Al2ZnO4 spinel, +2.4% equibiaxial strain in (001) / SevenNet-0 (machine-learned potential) / volume: 10.0 Å³/atom; vs observed: unstrained Al2ZnO4 (Fd-3m): volume = 9.46 Å³/atom (diffraction)
NbZr2HfO8 (P-4m2) / PBEsol / volume: 10.8 Å³/atom